CsAgI2 (P4/nmm) was studied in r2SCAN+D3(BJ)+SOC, where its computed bandgap equals 1.72 eV.
monoclinic Mg₂Pb₄TeSSe₄ (C2/m, no. 12) was studied in HISS, where its computed bandgap equals 1.09 eV.
Within DFT-HSE06, monoclinic Ba₂Ca₂Ag₄AsP₃ (Cm, no. 8) is found to have a computed bandgap of 0.59 eV.
Within M06-2X, In2GaAl3As6 (P-4m2) is found to have a computed bandgap of 4.10 eV.
Within DFT (LDA), NiAs-type MgSe is found to have a computed bandgap of 2.20 eV. When MgSe (zinc blende, F-43m) is measured, the band gap is 4.05 eV (300 K).
Within evGW0@r2SCAN, Ba2NF (R-3m) (at 4 GPa) is found to have a computed bandgap of 1.82 eV.
monoclinic MoSSe (P2₁/m, no. 11) (in the SnSSe lattice) was studied in PBEsol+DMFT, where its computed bandgap equals 0.00 eV. When MoSSe (Janus 1H monolayer, P3m1) is measured, the optical gap is 1.75 eV (monolayer, 77 K, photoluminescence).
hexagonal NaGaSn (P6₃/mmc, no. 194) was studied in DFT-PBEsol, where its computed bandgap equals 0.00 eV.
hexagonal CrNi₂ (P6₃/mmc, no. 194) was studied in DFT-r2SCAN, where its computed bandgap equals 0.00 eV.
Within DFT-PBEsol, rhombohedral CdTlF₆ (R3̄, no. 148) is found to have a computed bandgap of 0.00 eV.
Within DFT-HSE06, rhombohedral Si₃Ge₅ (R3m, no. 160) is found to have a computed bandgap of 0.93 eV.
Within B1WC, orthorhombic In₅GaP₄Sb₂ (C222, no. 21) is found to have a computed bandgap of 0.60 eV.